First-principles data

We ran DFT (PBE) on M-YTaO4 (C2/c, No. 15) (remark: doubtful: it includes the strain energy of another functional's geometry) and found that its energy relative to the P2/c structure is 5.25 meV/atom. When NaMnHg2F7 (Imma) is calculated with DFT (r2SCAN), the calculated gap between filled and empty bands at the mesh's k-points, which can be wider than the band gap (0 if under 0.1 eV) is 0.49 eV. When PbSiN2 (P3m1) is calculated with PBE+D3(BJ), the calculated band gap is 0.80 eV. Experiment gives NiCr2O4 (Fd-3m) a volume of 10.24 Å³/atom (302 K, diffraction). We ran MACE-MPA-0 (machine-learned potential) on spinel NiCr2O4 (Fd-3m, No. 227) and found that its volume is 10.7 Å³ per atom. We ran PET-OMat-S (machine-learned potential) on GaAlP2 (R3m, No. 160) and found that its volume is 21.2 Å³ per atom. We ran DFT (PBE) on TbNi5Ga (Pnma) and found that its energy of formation is -0.39 eV per atom. We ran DFT (PBE) on δ-TiH2 (Fm-3m) (-1.5% biaxial strain in the (110) plane) and found that its lowest optical phonon at the zone centre (negative if imaginary) is 1035 cm⁻¹. When Cs2SnI6 double perovskite is calculated with hybrid DFT (HSE06), the calculated band gap is 0.74 eV. We ran DFT (PBE) on ScIn2GaO6 (R3, No. 146) (+1% isotropic strain within the (0001) plane) and found that its strain normal to the (0001) plane is -0.903 %. We ran DFT (PBEsol) on Al7N2P3As2 (Imm2, No. 44) (uniaxial strain ∥ [001]: +1%) and found that its volume is 17.6 Å³ per atom. We ran DFT (PBE) on Mg2PBr (P-6m2) and found that its mean electron mass is 0.31 electron masses. When Cs2CdPbBr6 (Fm-3m, No. 225) (+2% isotropic strain within the (001) plane) is calculated with PBE+D3(BJ), the mean electron mass is 0.27 electron masses. We ran PBE+D3(BJ) on CdI2-type MgI2 and found that its bulk modulus is 18 GPa. We ran DFT (PBEsol) on LiMgPdHg (F-43m, No. 216) and found that its density of states within about 0.2 eV of the Fermi level is 0.346 states/eV per atom and its mean Fermi velocity is 9.712 10⁵ m/s. Experimentally, Ni3S4 (Fd-3m) has a = 9.48 Å and a density of 4.7458 g/cm³ (300 K). We ran DFT (r2SCAN) on Ni3S4 (Fd-3m, No. 227) and found that its lattice constant a is 9.392 Å, its density is 4.880 g/cm³, its mean distance to the nearest neighbour is 2.197 Å, its shortest distance from S to its first shell of neighbours is 2.167 Å and its longest distance from S to its first shell of neighbours is 2.273 Å. When CdTeMoO6 (P-421m) (-1% biaxial strain in the (001) plane) is calculated with PET-MAD-S 1.6+D3(BJ) (machine-learned potential) (remark: without LO-TO splitting), the top optical phonon is 937 cm⁻¹.